Computed values

Q: What does r2SCAN+SOC give for CrSc3N (Pm-3m, No. 221) (remark: not the ground state)?
A: The calculated VBM–CBM gap is 0.0 eV.

Q: What does SCAN+rVV10 give for Ca2MgSe3 (Immm)?
A: The formation energy per atom is -2.0 eV/atom.

Task: estimate the HSE result for U3Si (I4/mmm).
Answer: average volume per atom 19 Å³ per atom
Experiment gives U3Si (Pm-3m) a volume of 20.52 Å³/atom (diffraction).

Q: What does GGA-PBEsol give for molybdenum dioxide (C2/m, No. 12)?
A: The net spin moment is 0.6 μ_B/atom.

Q: What does r2SCAN+rVV10 give for Al8Ag2Ni2W3Ru (Fmmm, No. 69)?
A: The N(E) within ~0.4 eV of EF is 0.416 states/eV per atom.

Q: What does GGA-PBEsol give for Sn6InCu (R-3, No. 148) (uniaxial [1-100] strain of -1.2%)?
A: The N(E) within ~0.2 eV of EF is 0.477 states/eV per atom, the E_strain is 0.246 meV per atom and the applied uniaxial stress (σ > 0 for tension) is -0.377 GPa.

Task: estimate the GGA-PBEsol result for Gd3MgO (R-3m, No. 166).
Answer: a-axis length 6.802 angstrom, unit-cell edge length c 8.366 angstrom, density 7.610 g/cc and nearest-neighbor distance averaged over all atoms 2.607 angstrom

Q: What does GGA-PBEsol give for GaB2NP2 (P3m1, No. 156) (at the lattice parameters of GaB2NAs2)?
A: The bulk modulus B0 is 102 GPa.

Q: What does B1WC give for MoMg3O6 (R3, No. 146)?
A: The calculated Eg^dir is 4.084 eV.

Task: estimate the SG4 result for Pd2Ge (P4/nmm, No. 129) (ε_biax = +2.4% in the (001) plane, all other strains zero).
Answer: N(E) within ~0.2 eV of EF 0.198 states/eV per atom, E_strain 18.14 meV per atom and mean in-plane stress (negative in compression) 7.650 GPa

Q: What does DFT-LDA give for CuBS2 (P21) (+1.5% uniaxial strain along [001], other dimensions held) (remark: doubtful)?
A: The CBM effective mass is 1.02 m0.

Q: What does mBEEF give for InMnGaCl6 (P312) (spins ferromagnetic)?
A: The formation energy per atom is -1.3 eV/atom.